HfMn2 (P63/mmc): calculated and measured properties

Formation energy
- calculated, MACE-MPA-0 (machine-learned potential): -0.311 eV/atom
- calculated, SevenNet-0 (machine-learned potential): -0.274 eV/atom
- calculated, PBEsol: -0.304 eV/atom
- calculated, LDA: -0.308 eV/atom
- calculated, r²SCAN: -0.192 eV/atom
- calculated, PET-OMat-S (machine-learned potential): -0.308 eV/atom
- expt.: -61 kJ/mol, or -0.21 eV per atom (formation enthalpy, give or take 0.021, by direct synthesis calorimetry)
- expt.: -60.9 kJ/mol, or -0.2104 eV/atom (formation enthalpy, powder, high-temperature direct synthesis calorimetry)

Volume
- calculated, MACE-MPA-0 (machine-learned potential): 14.2 Å³/atom
- calculated, SevenNet-0 (machine-learned potential): 14.13 Å³/atom
- calculated, PBEsol: 13.49 Å³/atom
- calculated, PET-OMat-S (machine-learned potential): 14.02 Å³/atom
- calculated, LDA: 13.1 Å³/atom
- calculated, PET-MAD-S 1.6 (machine-learned potential): 13.76 Å³/atom
- calculated, r²SCAN: 15.84 Å³/atom
- expt.: 14.79 Å³/atom (diffraction)

Lattice constant a
- calculated, LDA: 4.779 Å
- calculated, PBEsol: 4.83 Å
- expt.: 5.007 Å (MgZn2 type (C14))
- expt.: 4.995 Å (diffraction)

Lattice constant c
- calculated, LDA: 7.948 Å
- calculated, PBEsol: 8.015 Å
- expt.: 8.237 Å (MgZn2 type (C14))